Computed values

At the r²SCAN level, the (100) surface of ScFe3Si2 (Pmmn) shows a surface formation energy of 2.23 J/m2.
According to r²SCAN, InHf3N2 (P6_3/mmc) has a cell volume per atom of 15.0 A^3/atom.
According to r²SCAN, corundum-type thallium(III) oxide has a phonon mean free path at 50% cumulative lattice thermal conductivity at room temperature (BTE, r2SCAN) of 48.1 nm and a r2SCAN BTE 4ph share of heat-carrying phonon scattering at room temperature of 6.6 %.
At the r2SCAN+rVV10, from the optical spectrum level, Ta3W2 (I4/mmm) shows a plasma frequency ωp of the free electrons of 7.18 eV.
At the strained cells' stresses (r2SCAN) level, Y4Zr3O12 (P-1) shows a longitudinal modulus used as AMSET input of 278 GPa.
At the HSE level, Cs2Bi2O5 (Imma) shows a cell volume per atom of 18.8 A^3/atom.
According to DD-r2SCANH with spin-orbit coupling, SrInAlTe4 (P4/nbm) has a calculated bandgap energy of 1.62 eV.
At the the Boltzmann equation for a metal (on r2SCAN's electron-phonon coupling, with PBEsol's spin-orbit correction) level, Pd8CuSb2 (Immm) shows an electron mean free path λ at room temperature (r2SCAN, with any SOC correction) of 16.0 nm, a phonon-limited electrical resistivity at room temperature of 10.60 μΩ·cm, a r2SCAN resistivity of a square wire of width 8 nm at room temperature, including any spin-orbit correction of 22.6 μΩ·cm, an electron transport relaxation time τtr at room temperature (Drude model, r2SCAN, incl. any SOC correction) of 23.5 fs, a maximum-to-minimum directional resistivity ratio from r2SCAN with any spin-orbit coupling correction of 1.47 and a lowest principal value of ρe-ph at room temperature from r2SCAN with any correction for spin-orbit interaction of 9.00 μΩ·cm.
At the r²SCAN level, Rh4GeSb3 (Pm) shows a mass per unit volume of 9.91 g/cm3, a formation energy with respect to competing phases of 11 meV atom⁻¹, an E_coh of 4.67 eV atom⁻¹ and a D(EF) of 0.39 per eV per atom.
According to r2SCAN+rVV10, Mg4MnTe5 (I-4) has a cell volume per atom of 33.0 A^3/atom.
At the r2SCAN+rVV10 level, antifluorite magnesium germanide (Fm-3m) shows a net magnetic moment μ of 0.00 μ_B/atom.
According to r²SCAN, TmCu4Ag (F-43m) has a cell volume per atom of 14.5 A^3/atom.
At the r²SCAN level, Ba3Lu4O9 (R32) shows a mass per unit volume of 8.06 g/cm3, a formation energy with respect to competing phases of 8 meV atom⁻¹ and an E_coh of 6.54 eV atom⁻¹.
According to r2SCAN0, Y3Au3Sb4 (I-43d) has a cell volume per atom of 24.0 A^3/atom. Experimentally, it has a volume of 23.66 Å³/atom (diffraction).
According to r²SCAN, NbVW2 (Immm) has a modulus of rigidity (G) of 70 GPa and an elastic modulus (E) of 192 GPa.
According to r²SCAN, Zn4OSe3 (P-43m) has an enthalpy of formation of -0.92 eV atom⁻¹.
At the r2SCAN+rVV10 level, the (001) surface of As2Se2S (C2/m) shows a surface formation energy of 0.26 J/m2.
According to r²SCAN, CuNbTe2 (P2_1/m) has a hyperbolic bandwidth of 0.00 eV, a C* value in CIELAB colour space of 3, a lightness in CIE L*a*b* colour space of 70.2, an a* value of -3, a CIE b* of -1 and a minimum plasma energy over polarizations of 1.44 eV.
At the r²SCAN level, ScSe2 (C2/m) shows a modulus of rigidity (G) of 28 GPa and an elastic modulus (E) of 70 GPa.
At the r2SCAN+rVV10 level, Cu2CdSnTe3S (Cm) shows a mass per unit volume of 5.88 g/cm3, a formation energy with respect to competing phases of 32 meV atom⁻¹ and an E_coh of 3.25 eV atom⁻¹.
At the r²SCAN level, the (0001) surface of MgAs2O6 (P-31m) shows a surface formation energy of 1.07 J/m2.
According to r²SCAN, the (110) surface of RhPb2 (I4/mcm) has a work function of 4.02 eV.
At the r2SCAN+rVV10 level, Ag2ZnGeTe4 (I-4) shows a κ_lat along the a axis at room temperature from the phonon Boltzmann equation in r2SCAN of 1.25 W/(m K), a lattice thermal cond. κ_latt ∥ b (T = 300 K, r2SCAN, Boltzmann eq.) of 1.25 W/(m K), a r2SCAN BTE lattice thermal conductivity along c at room temperature of 1.18 W/(m K), a phonon mean free path at 50% cumulative lattice thermal conductivity at room temperature (BTE, r2SCAN) of 44.1 nm, a r2SCAN-BTE orientationally averaged lattice thermal conductivity at room temperature in the isotopically pure limit of 1.24 W/(m K) and a r2SCAN BTE 4ph share of heat-carrying phonon scattering at room temperature of 27.5 %.
According to r²SCAN, MgZn2 (I4_1/amd) has a modulus of rigidity (G) of 25 GPa and an elastic modulus (E) of 67 GPa. When MgZn2 (P63/mmc) is measured, the shear modulus is 32.6 GPa (single crystal, Hill average of measured single-crystal elastic constants). When MgZn2 (hexagonal Laves, P63/mmc) is measured, the Young's modulus is 68.65 GPa (polycrystal).
At the r2SCAN+D4 level, TiTe5 (Cmcm) shows a mass per unit volume of 5.87 g/cm3, a formation energy with respect to competing phases of 4 meV atom⁻¹ and a D(EF) of 0.10 per eV per atom.
According to optB86b-vdW, stannane (C2/c) has a calculated bandgap energy of 4.89 eV.
According to r²SCAN, stannite-type Cu2HgGeTe4 has an EPC constant λ at a p-type doping level of 0.05 holes/atom (r2SCAN) of 0.146, a logarithmic average phonon frequency ω_log at 0.05 holes per atom in r2SCAN of 7.9 meV, a superconducting Tc from an anisotropic r2SCAN calculation at a hole concentration of 0.05 per atom of 0.0 K and a r2SCAN-calculated critical temperature for superconductivity at a hole doping level of 0.05 per atom of 0.0 K.
According to r²SCAN, LuSnSbO6 (P312) has a κ_lat along the a axis at room temperature from the phonon Boltzmann equation in r2SCAN of 15.34 W/(m K), a lattice thermal cond. κ_latt ∥ b (T = 300 K, r2SCAN, Boltzmann eq.) of 15.34 W/(m K), a r2SCAN BTE lattice thermal conductivity along c at room temperature of 12.86 W/(m K), a phonon mean free path at 50% cumulative lattice thermal conductivity at room temperature (BTE, r2SCAN) of 77.1 nm, a r2SCAN-BTE orientationally averaged lattice thermal conductivity at room temperature in the isotopically pure limit of 14.64 W/(m K) and a r2SCAN BTE 4ph share of heat-carrying phonon scattering at room temperature of 3.3 %.
According to r²SCAN, the (0001) surface of Zr2InC MAX phase (P63/mmc) has a surface formation energy of 1.74 J/m2.
According to r2SCAN+U, SrNi2V2O8 (I4_1cd) has a maximum longitudinal piezoelectric coefficient d33 of 5.4 pC/N, a highest longitudinal piezoelectric stress constant of 0.76 C/m2, a max. clamped-film piezoelectric constant e31,f of 0.07 C/m2, a hydrostatic piezoelectric charge coefficient of 4.6 pC/N, a lowest principal piezoelectric d coefficient (E ∥ polar axis) of -0.39 pC/N and a largest shear component of the piezoelectric tensor dij of 4.4 pC/N.
At the r2SCAN+rVV10 level, Tm2SnTe (I4_1/amd) shows a phonon mean free path at 50% cumulative lattice thermal conductivity at room temperature (BTE, r2SCAN) of 42.9 nm, a r2SCAN BTE 4ph share of heat-carrying phonon scattering at room temperature of 11.0 % and a κL enhancement of the isotopically pure crystal over natural abundance at room temperature in r2SCAN with van der Waals interactions of 1.36 %.
According to r2SCAN+rVV10, Zr2ZnAl3 (R-3m) has a modulus of rigidity (G) of 104 GPa and an elastic modulus (E) of 244 GPa.